Crystal	Space group	Case	Functional	Remark	Result	experiment
Al₂SnSe	I-42d, #122	-	WC	-	theoretical minimum direct energy gap 0.893 eV	-
sodium indate	R-3m, #166	uniaxial strain ∥ [1-100]: -2.4%	HSE	-	volume 12.3 Å3/atom	-
Hf₂ZrSnTe₆S₂	P2/m, #10	-	r2SCAN+rVV10	-	⟨d_NN⟩ (Zr site, 6-fold coordination) 2.700 Å	-
Ir₃AlB	R-3m, #166	-	GGA-PBEsol	-	DOS within ~0.2 eV of E_F 0.624 states/eV per atom	-
AtIBr₂	Cmc2₁, #36	-	rVV10	-	volume 39.3 Å3/atom	-
GdScCu₄	Pnnm, #58	-	HSE	doubtful: it includes the strain energy of another functional's geometry	formation energy from the elements -0.16 eV atom⁻¹	-
Ga₃Se₂S	P3m1, #156	(0001)-plane biaxial strain: -1.5%	DD-RSH-CAM	-	theoretical band gap 2.41 eV	-
IrZn₂Ge	P6₃/mmc, #194	-	r²SCAN	-	DOS within ~0.2 eV of E_F 0.180 states/eV per atom	-
Sc₂AuSi₃	P-6m2, #187	-	GGA-PBEsol	-	formation energy from the elements -0.65 eV atom⁻¹	-
S	Cmcm	at 4.5 GPa	rev-vdW-DF2	-	conduction-band effective mass 0.46 m0	-
hcp Ta	P63/mmc	-	AM05	-	volume 18.1 Å3/atom	Ta (P-421m): volume 18.41 Å³/atom (diffraction)
TaNb7	I4/mmm	-	PET-MAD-S 1.6 (machine-learned potential)	-	formation energy from the elements 0.00 eV atom⁻¹	-